DFT results

At the HSE06@PBE level, Mo₃Te₈W in Pmm2 (ε_biax = -2% in the (010) plane) shows a calculated band gap of 1.09 eV. According to GGA-PBEsol, nickeline (nickel arsenide) in P6₃/mmc (under 7.5 GPa) has a lowest optical phonon at the zone centre (negative if imaginary) of 134.6 cm⁻¹. At the vdW-DF-C09 level, Cu3Au-type Ir₃Ta (ε_biax = +2.25% in the (001) plane) (remark: without LO-TO splitting) shows a top optical phonon of 175 cm⁻¹. At the GGA-PBEsol level, a sheet of MnPSe3 (on the lattice of MnPS3) shows a density of states within about 0.2 eV of the Fermi level of 0.381 states/eV per atom, a spin polarisation near the Fermi level of 58.61 % and a largest spin moment on one atom of 3.988 μB. At the r²SCANh level, wurtzite cuprous chloride (ε_[11̄00] = -0.8%, uniaxial) shows a calculated band gap of 1.87 eV. In the lab, unstrained CuCl (γ) shows a band gap of 3.4 eV (direct). According to HSE06@PBE, Al₂GaLuO₆ in R3 has a calculated band gap of 5.86 eV. According to GGA-PBE, AlAs₂Ga₂P in I4̄m2 has a bulk modulus of 68 GPa. At the rSCAN level, Mn in Im-3m shows a density of states within about 0.2 eV of the Fermi level of 1.857 states/eV per atom, a mean Fermi velocity of 2.516 10⁵ m/s, a spin polarisation near the Fermi level of 77.76 % and a largest spin moment on one atom of 1.287 μB. Experiment gives Mn (I-43m) an ordered moment of 1.7 μB (for Mn). According to GGA-PBE, CsO₆Ti₂Y in P4/mmm (under 7.5 GPa) has a volume of 11.9 Å³ per atom. According to GGA-PBE, a sheet of InSe (-1.5% biaxial strain in its plane) has a hole mass (harmonic mean over directions) of 4.994 m_e, an energy relative to the unstrained cell of 3.291 meV/atom and a mean in-plane stress, positive in tension of -1.002 N/m. At the Stillinger-Weber (force field) level, S₃TeZn₄ in P3m1 shows a lowest optical phonon at the zone centre (negative if imaginary) of 55.13 cm⁻¹. At the PBE+D3(BJ) level, S₄VW in P6̄m2 (ε_biax = -1.5% in the (101̄0) plane) shows a lattice constant c of 11.68 Å, a density of 6.087 g/cm³, a mean distance to the nearest neighbour of 2.363 Å, a shortest distance from V to its first shell of neighbours of 2.331 Å, a longest distance from V to its first shell of neighbours of 2.343 Å and a strain normal to the (10-10) plane of 0.399 %.